Simulation summary

ZnSiO3 in C2/m, No. 12, (1 0 0) face, d_slab = 17.6 Å by DFT-PBEsol -> ionization potential (IP) 6.32 eV
GeSiN2O in P2_1, No. 4, (1 0 0) face, d_slab = 9.6 Å by PW91 -> ionization potential (IP) 6.81 eV
PbSnTe2, (110) film, about 10 Å thick ({100} on the underlying cubic axes) by r2SCAN+rVV10 -> ionization potential (IP) 4.06 eV
Ge3C in P-6m2, No. 187, (11-20) face, d_slab = 9.1 Å by DFT (r2SCAN) -> ionization potential (IP) 4.53 eV
InGaSbAs in P3m1, (11-20) surface, 8.7 Å film by hybrid DFT (HSE06) -> ionization potential (IP) 5.27 eV
Ga3ScAl2N6 in P31m, No. 157, (10-10) face, d_slab = 14.6 Å by DFT-PBE -> ionization potential (IP) 5.91 eV
wurtzite ZnO, (10-10) face, d_slab = 11.2 Å by DFT-PBE -> ionization potential (IP) 5.89 eV [experiment: ionisation energy 7.82 eV ((10-10) face)]
SbAs in R3m, No. 160, (11-20) face, d_slab = 14.2 Å by DFT (LDA) -> ionization potential (IP) 4.68 eV
SnSi2 in I4_1/amd, No. 141, (1 0 1) face, 12.0-Å-thick slab passivated with hydrogen by DFT-PBEsol -> ionization potential (IP) 4.33 eV
Sb2SSeTe in Pm, sheet, 2 layers by HSE06@PBE (remark: doubtful) -> ionization potential (IP) 4.92 eV
InGaAlP3 in P3m1, No. 156, (11-20) face, d_slab = 8.0 Å by revPBE -> ionization potential (IP) 5.42 eV
InBP2, film, in (11-20) orientation,, approximately 7 Å thick, indexed in the ordered unit cell, with As on the outermost P sites by DFT (LDA) -> ionization potential (IP) 5.01 eV
SnPb3S2Se2, atomically thin sheet by DFT-PBEsol (remark: doubtful) -> ionization potential (IP) 4.48 eV
GaAlNAs in P3m1, No. 156, (11-20) face, d_slab = 5.4 Å by DFT-PBEsol -> ionization potential (IP) 5.10 eV
AlSb in F-43m, (110) surface, 13.2 Å film by HSE06@PBE -> ionization potential (IP) 5.14 eV [experiment: ionisation energy 5.22 eV ((110) face)]
Hg5SSe4 in R3m, (11-20) surface, 8.6 Å film by DFT (r2SCAN) -> ionization potential (IP) 5.53 eV
BP, sheet by DFT-PBE -> ionization potential (IP) 5.11 eV
Pd2TeSe3 in P21, sheet, 2 layers by DFT (r2SCAN) (remark: doubtful) -> ionization potential (IP) 4.93 eV
GaS in R-3m, No. 166, atomically thin sheet, 2-layer by HSE06@PBE -> ionization potential (IP) 6.38 eV [experiment: GaS (P63/mmc): ionisation energy 6.5 eV]
AlPO4 in P2_1, No. 4, (0 0 1) face, d_slab = 13.5 Å by PBE+D3 -> ionization potential (IP) 7.82 eV
Zr2N2O in Pnma, No. 62, (0 0 1) face, d_slab = 16.8 Å by WC -> ionization potential (IP) 4.77 eV
NaScZn4N4 in P2/m, (100) surface, 17.3 Å film by PBE0 -> ionization potential (IP) 4.44 eV
HfSSe, atomically thin sheet by RPBE -> ionization potential (IP) 5.62 eV
HfPtS2Se2 in Pm, No. 6, atomically thin sheet, 2-layer by DFT-PBEsol (remark: doubtful) -> ionization potential (IP) 5.78 eV